With r²SCAN, we obtain for the (10-11) surface of alpha-B (space group R-3m) (12.0 Å film) a surface energy of 2.49 J/m2.
With HSE06, we obtain for the (001) surface of YZn2Ge2 (space group Cmcm) (4.0 Å film) (remark: doubtful) a density of states within about 0.2 eV of the Fermi level of 0.280 states/eV per atom.
Calculations on Hf5Ta2C7 (space group P-1) with r2SCAN+D3(BJ)-ATM yield a density of states within about 0.4 eV of the Fermi level of 0.189 states/eV per atom.
Calculations on neutral nickel on the sulfur site in Ta3NiS6 (space group P6322) (40-atom cell, from the pure elements) with HSE06 (remark: doubtful: it includes the strain energy of another functional's geometry) yield a formation energy of 3.04 eV.
With PBEsol, we obtain for a slab cut parallel to the (100) plane of Rh4Ni5 (about 8 Å thick ({110} on the underlying cubic axes), with Pt for the outermost Ni) a mean distance to the nearest neighbour of 2.520 Å, a height between the outermost atoms of 6.372 Å and a distance from a replaced site to the nearest atom of the rest of the film of 2.525 Å.
Calculations on TiMo2S3Se3 (space group Cm) with v2-sregTM yield a computed band gap of 0.16 eV.
With DD-r2SCANH, we obtain for a neutral P vacancy in Ba2Ca2PBiO (space group I4mm) (35-atom cell) a computed widest gap near the Fermi level of 0.284 eV and a largest spin moment on one atom of 0.015 μB.
Calculations on silver incorporated on the magnesium sublattice (14-fold site) in Mg4Zn3 (space group P6/mmm) (1 in 24) with r²SCAN yield a lattice constant a of 5.145 Å, a lattice constant c of 5.513 Å, a mean distance from the doped site to its 14 nearest neighbours of 3.025 Å and a change in volume per atom of -1.098 %.
With HSEsol+SOC, we obtain for the (110) surface plane of CaLaPdAu (space group F-43m) (5.1 Å film) (remark: doubtful: it includes the strain energy of another functional's geometry) a surface energy of 0.75 J/m2.
When Na3Ca2TaO6 (Fddd) is measured, the volume is 12.81 Å³/atom (298 K, diffraction). With r²SCAN, we obtain for Na3Ca2TaO6 (space group Fddd) a volume of 12.7 Å³/atom.
With PBEsol, we obtain for Hf2Ta6SiGe3 (space group C2) a computed band gap of 0.00 eV.
Calculations on Cr substituting for Ni in NiTa2O6 (space group P42/mnm) (25% Cr) with PBEsol yield a computed widest gap near the Fermi level of 0.685 eV and a computed gap between filled and empty levels of 0.000 eV.